Computed values

crystal  space group  case  method  remark  result  lab value
hexagonal close-packed titanium  -  (0001) slab  r²SCAN+rVV10  -  work function 4.62 eV  work function 4.45 eV ((0001) face)
MoSeS  P-3m1  -  HSE06 hybrid DFT  -  calculated Eg 1.21 eV  MoSeS (P3m1): band gap 1.96 eV (film, 1 layer, 13 K, scanning tunnelling spectroscopy)
ScCoAl  Cmcm  -  r2SCAN meta-GGA  -  rigidity modulus 66 GPa; modulus of elasticity 165 GPa  -
CuAlOSe  P2₁/c  -  r2SCAN meta-GGA  -  E_form -1.56 eV per atom  -
MgCu2  Fd-3m  (210) surface  r2SCAN meta-GGA  -  work function 3.91 eV  -
SrAl₄O₇ (strontium dialuminate)  C2/c  -  DD-r²SCANH with spin-orbit coupling  -  DD-r²SCANH direct–fundamental gap difference Eg,dir − Eg 0.00 eV  -
MgZr₆Pb  P-6m2  -  r2SCAN meta-GGA  -  density 7.11 g/cm^3; energy of cohesion 4.94 eV per atom; density of states at the Fermi level 0.45 per eV per atom  -
Na6ZnZr3Si2O8(PO4)4  P1  (10-1) surface  r²SCAN+rVV10  may be polar  surface energy 1.11 J/m2  -
TiGaSi  Cmcm  -  r2SCAN meta-GGA  -  net magnetic moment μ 0.00 μB/atom  -
Heusler Ni2NbGa  Fm-3m  -  r²SCAN+rVV10  -  E_form -0.37 eV per atom  -
Zr6Ni16Al7  Fm-3m  (110) surface, no spin  r2SCAN meta-GGA  -  surface energy 2.09 J/m2  -
NdP3O9  C2221  -  HSE06 hybrid DFT  without spin-orbit coupling  minimum direct CB1–CB2 splitting near the CBM (HSE06, up to 5 eV) 0.02 eV  -
MgZn2-type PrOs₂  -  -  r2SCAN meta-GGA  -  density 15.21 g/cm^3; formation energy ΔEcp relative to the most competing phases 9 meV per atom; density of states at the Fermi level 0.97 per eV per atom  -
Fe₆Si₂B  P-62m  -  r2SCAN meta-GGA  -  net magnetic moment μ 1.48 μB/atom  -
Mn2ZnGa  P4/mmm  (211) surface  r2SCAN meta-GGA  -  surface energy 1.51 J/m2  -
Y₆Bi₁₇TcO₃₆  P1  -  r2SCAN meta-GGA  -  density 7.63 g/cm^3; energy of cohesion 4.73 eV per atom  -